Calculated properties

formula, space group, experimental value, method, remark, energy of formation [eV per atom]
AlB4N5, I-4m2, -, SevenNet-l3i5 (machine-learned potential), -, -1.06
AlGe, P-1, -, HSE, doubtful: it includes the strain energy of another functional's geometry, 0.04
In2AlGa3P6, P1, -, HSE, doubtful: it includes the strain energy of another functional's geometry, -0.48
AuAg, R-3m, "Ag0.5Au0.5 (alloy, Fm-3m): formation enthalpy = -0.95 kcal/mol (solid solution)", RPA@r2SCAN, -, -0.05
calcium lithium indium sulfide CaLi2InS4, I-42m, -, vdW-DF-cx, doubtful: it relaxed to a cell whose proportions differ from the given one's by over 8%, -1.31
SrCa2In2As4, C2/m, -, PET-OMat-S (machine-learned potential), -, -0.78
In2GaAl2P3Sb2, Cm, -, MACE-MPA-0 (machine-learned potential), -, -0.29
calcium chloride CaCl2, Fm-3m, "CaCl2 (Pnnm): formation enthalpy = -795.7 kJ/mol (298 K, experimental value from the JANAF tables)", PET-OMAD-S (machine-learned potential), -, -2.42
AgAl3As2Te2, P-4m2, -, LDA, -, -0.34
Ga3AlP3N, Amm2, -, r2SCAN+D3(BJ), -, -0.49
calcium silver indium sulfide CaAg2InS4, I-42m, -, r2SCAN+D3(BJ), -, -0.93
Ga6NP4As, R3, -, LDA, -, -0.39
intermetallic In2Sn, C2/m, -, GGA-PBEsol, -, 0.00
Ga3AlP2Bi2, R3m, -, r2SCAN+SOC, -, -0.13
intermetallic Au4Sn3, I4/mmm, -, r²SCAN, -, 0.02
InGa5PSb5, P3m1, -, HSE, -, -0.21
intermetallic MoNi2, Fd-3m, -, PET-OMat-S (machine-learned potential), -, -0.01
barium platinum arsenide BaPtAs2, Cmcm, -, SevenNet-l3i5 (machine-learned potential), -, -0.87
intermetallic Au6LiAg, Cmmm, -, PET-MAD-S 1.6 (machine-learned potential), -, -0.18
intermetallic Pt2AuCu, P4/mmm, -, HSE, doubtful: it includes the strain energy of another functional's geometry, -0.06
barium mercury gold arsenide Ba2HgAuAs2, P-6m2, -, LDA, -, -0.82
ordered Mg0.5Zn0.5Y, Fm-3m, -, GGA-PBEsol, -, -0.19
calcium scandium sulfide Ca2ScS3, P-3m1, -, GGA-PBEsol, -, -2.13
Cs4H4TeSSe2, Cm, -, LDA, doubtful: it includes the strain energy of another functional's geometry, -0.74